Simulation summary

| Crystal | Symmetry | Case | Method | Result | lab value |
|---|---|---|---|---|---|
| CoSc7Br12 | #148 | - | HSE06 | calculated minimum direct band gap 0.75 eV; calculated band-gap energy (incl. SOC) 0.72 eV | - |
| Ag5Hg4P8Cl5 | #12 | - | r2SCAN+rVV10 | net magnetization 0.0 Bohr magnetons per atom | - |
| diamond-cubic germanium | - | - | LDA | V/N 22 Å³/atom | volume = 22.64 Å³/atom (298 K, diffraction) |
| Pb8Ti7NbO24 | Pm-3m | - | HSE06 | net magnetization 0.0 Bohr magnetons per atom | - |
| BeSiAsP | #9 | - | r2SCANh | V/N 18 Å³/atom | - |
| CuAlOSe | #129 | - | HSE06 | net magnetization 0.0 Bohr magnetons per atom | - |
| DyCu4Ga8 | #139 | - | r2SCAN | shear modulus of elasticity 38 GPa; E-modulus 101 GPa | - |
| SrCu2GeS4 | #121 | neutral missing Cu atom (V_Cu) | r2SCAN | change in total supercell magnetisation on introducing a vacancy 0.00 Bohr magnetons | - |
| BiCd2O2(AsO4) | Cmc21 | - | PBEsol | average surface energy of the equilibrium crystal shape 0.53 J/m^2 | - |
| indium monofluoride (InF) | #57 | (201) face | r2SCAN+rVV10 | surface energy σ 0.3 J/m^2 | - |
| Cu2Al2Te3S | C2 | - | HSE06 | calculated minimum direct band gap 2.05 eV; calculated band-gap energy (incl. SOC) 1.92 eV | - |
| Be2GeSiN4 | I-4 | Pd on Ge's site | r2SCAN, against HSE06's band edges | donor depth below E_c 3.19 eV; defect acceptor level above the valence band edge 2.25 eV; trap depth of the deepest defect level, relative to the nearest band edge 2.25 eV | - |
| cristobalite-type boron arsenate(100) slab | - | - | r2SCAN+rVV10 | depth of the conduction band minimum below the vacuum level in semilocal DFT 4.89 eV; IE (semilocal DFT) 10.35 eV | - |
| orthorhombic SiS2 | Ibam | - | HSE06 | calculated minimum direct band gap 4.21 eV | - |
| monoclinic NaSbS2 | C2/c | - | HSE06 | calculated minimum direct band gap 1.57 eV | NaSbS2 (alloy, Fm-3m): smallest direct gap = 2.0 eV (film, optical absorption) |
| Zr2AlB6 | #191 | - | r2SCAN | V/N 10 Å³/atom | - |
| Al2WO6 | P42/mnm | - | r2SCAN+rVV10 | bulk modulus 246 GPa | - |
| In2TeSe2 | Cc | - | r2SCAN+rVV10 | mass density 5.51 g/cm^3; energy relative to the most stable decomposition products 11 meV per atom; cohesion energy 3.22 eV/atom | - |
| aluminum tantalate (AlTaO4) | #12 | Fe interstitial (Fe_i) | r2SCAN | binding energy of a single interstitial Fe atom -3.46 eV; ΔV_rel(Fe_i) 4.8 Å^3; change in total cell magnetisation on addition of one iron atom 2 Bohr magnetons | - |
| FeSi-type PdGa | - | neutral missing Pd atom (V_Pd), Pd-rich | r2SCAN | formation energy 1.7 eV | - |
| YRhZn2(170) slab | #63 | - | r2SCAN | surface energy σ 1.3 J/m^2 | - |
| BaAl2O(BO3)2 | R32 | - | HSE06 | calculated band gap 6.4 eV | optical gap = 6.19 eV |
| Li2Si(10-11) slab | #166 | - | r2SCAN+rVV10 | electron work function 2.7 eV | - |
| MgGa2Se2S2 | R-3m | - | the study of doping limits (r2SCAN+rVV10, against HSE06's band edges) | n-type doping limit (E_CBM − E_F) -0.14 eV; p-type pinning level E_pin − E_VBM 0.61 eV; doping limit (lesser of n-type and p-type) -0.14 eV | - |